DFT results

Compound	Symmetry	Case	Method	Remark	Result	experimental value
InGaS$_2$	P6$_3$mc	-	optB88-vdW	without LO-TO splitting	highest zone-center phonon 314 cm-1	-
Mo$_2$S$_3$Se	-	2D sheet, biaxially strained in plane by -0.5%	LDA	doubtful	electron affinity 4.04 eV	-
HfZrGe$_2$Se$_8$	C222	-	PBEsol	doubtful: the gap is so narrow that the bands may be crossed or inverted	computed band gap 0.13 eV	-
La$_4$FeRu$_3$Si$_4$	I-42m	-	SevenNet-l3i5 (machine-learned potential)	-	lowest optical phonon at the zone centre (negative if imaginary) 55.78 cm⁻¹	-
CuNdO2	I41/amd	-	PBE	-	density 6.697 g/cm³; mean distance to the nearest neighbour 2.290 Å; lattice constant a 4.454 Å; lattice constant c 11.99 Å; mean distance from the Cu site to its 4 nearest neighbours 2.290 Å	-
Bi$_2$InGaO$_6$	P-3m1	-	MACE-MPA-0 (machine-learned potential)	-	lowest optical phonon at the zone centre (negative if imaginary) -241.8 cm⁻¹	-
PbWS$_4$	I4$_1$/a	-	PBE	-	electron effective mass 1.86 m_e	-
In$_4$GaPAs$_4$	R3m	ε_[0001] = +1.2%, uniaxial	PET-OMat-S (machine-learned potential)	-	energy relative to the unstrained cell 1.201 meV/atom; uniaxial stress, positive in tension 1.121 GPa	-
ZrTiO$_4$	Pmma	-1.5% biaxial strain parallel to (001)	PBEsol	-	computed band gap 2.16 eV	unstrained ZrTiO4 (alloy, Pbcn): band gap 3.65 eV (diffuse reflectance at room temperature)
InGa$_2$AlAs$_4$	Cm	ε_[001] = +1.5%, uniaxial	LDA	-	lattice constant a 13.37 Å; lattice constant b 4.028 Å; lattice constant c 7.124 Å; density 5.105 g/cm³; mean distance to the nearest neighbour 2.452 Å; shortest distance from As to its first shell of neighbours 2.420 Å	-
GaAlN$_2$	P3m1	ε_[0001] = -1.5%, uniaxial	PBE	-	mean transverse strain 0.296 %	-
SnSSe	P6$_3$mc	1 GPa	LDA	-	density of states within about 0.2 eV of the Fermi level 0.428 states/eV per atom	-
B33 ZrNi	-	-2.4% biaxial strain parallel to (001)	PBEsol	-	volume 15.9 Å³/atom	unstrained ZrNi (Cmcm): volume 16.65 Å³/atom (diffraction)
tetragonal WSi$_2$	I4/mmm	-	PBEsol	-	density of states within about 0.2 eV of the Fermi level 0.086 states/eV per atom	-
NbW$_3$Se$_8$	Pmm2	ε_[100] = +3.6%, uniaxial	PBE+D3(BJ)	-	volume 20.6 Å³/atom	-
tetragonal ZrO$_2$	-	+1.5% biaxial strain parallel to (110)	rigid-ion Morse (force field)	doubtful	energy relative to the unstrained cell 11.19 meV/atom; mean in-plane stress, positive in tension 10.57 GPa	-
Bi2Sb2Se3Te3	-	sheet	PBEsol	doubtful	ionization potential 5.59 eV	-
W$_2$Mo	P-3m1	-	PBE	-	lowest optical phonon at the zone centre (negative if imaginary) 155.9 cm⁻¹	-
TaWMoP$_3$	Amm2	-	PBEsol	-	density of states within about 0.2 eV of the Fermi level 0.416 states/eV per atom	-
Ta$_3$SeI$_7$	P6$_3$mc	4 GPa	PBE0@PBE	-	computed smallest direct gap 1.907 eV	-
Bi$_2$Te$_3$	Pnma	-	LDA	-	computed band gap 0.26 eV	Bi2Te3 (phase not stated): band gap 0.15 eV (approximate value)
Gd3SnC	Pm-3m	on the lattice of Gd3AlC	PBE	doubtful	density of states within about 0.2 eV of the Fermi level 0.532 states/eV per atom; spin polarisation near the Fermi level -10.79 %	-
Sr2RhO2S2	I4/mmm	-	MACE-MPA-0 (machine-learned potential)	-	shear modulus (Hill average) 25.51 GPa; Young's modulus (Hill average) 67.40 GPa; elastic constant C11 119.3 GPa; elastic constant C12 88.99 GPa; elastic constant C13 30.16 GPa; elastic constant C33 74.29 GPa	-
FeB-type HfSi	Pnma	+1% uniaxial strain along [100]	rev-vdW-DF2	-	density of states within about 0.2 eV of the Fermi level 0.215 states/eV per atom; energy relative to the unstrained cell 0.913 meV/atom; uniaxial stress, positive in tension 1.754 GPa	-
Ge$_2$ZrTiO$_6$	Amm2	-	LDA	-	computed band gap 2.50 eV	-
CdZnGa$_4$O$_8$	F-43m	ε_[110] = +2.4%, uniaxial	HSE06@PBE	-	computed smallest direct gap 3.483 eV	-
Mg6O5S	P2/m	-1.5% uniaxial strain along [010]	PBEsol	-	lattice constant a 5.448 Å; lattice constant b 3.057 Å; lattice constant c 7.629 Å; density 3.370 g/cm³; mean distance to the nearest neighbour 2.125 Å; shortest distance from Mg to its first shell of neighbours 2.063 Å	-
PtSb	Fm-3m	-	r²SCAN	-	volume 20.8 Å³/atom	PtSb (P63/mmc): volume 20.20 Å³/atom (diffraction)
BiTeCl	-	2D sheet	LDA	-	formation energy -0.41 eV/atom	-
FeCoPdNi	Pmmm	ε_[100] = -1%, uniaxial	PBE	-	density of states within about 0.2 eV of the Fermi level 0.660 states/eV per atom; spin polarisation near the Fermi level -57.19 %; largest spin moment on one atom 2.886 μB	-
Pb$_4$S$_2$SeTe	Pmmm	-	r²SCAN	doubtful	electron effective mass 0.18 m_e	-
Zn$_2$SSe	P-4m2	ε_[100] = -0.5%, uniaxial	Stillinger-Weber (force field)	-	volume 21.4 Å³/atom	-